At the PBEsol level, a germanium-on-aluminum substitution (Ge_Al) in ordered Ga₁.₅Al₀.₅O₃ (space group R3, #146) (1 in 4) shows a calculated widest gap near the Fermi level of 2.774 eV and a calculated gap between filled and empty levels of 0.000 eV. In the lab, Ga1.5Al0.5O3 (alloy, monoclinic beta, C2/m) shows a band gap of 5.15 eV (film, XPS energy loss onset). At the PBE level, ordered AlSb₀.₅As₀.₅ (space group P-4m2, #115) shows a density of 3.887 g/cm³, a mean distance to the nearest neighbour of 2.560 Å, a mean distance from Sb to its 4 nearest neighbours of 2.658 Å and a mean distance from As to its 4 nearest neighbours of 2.527 Å.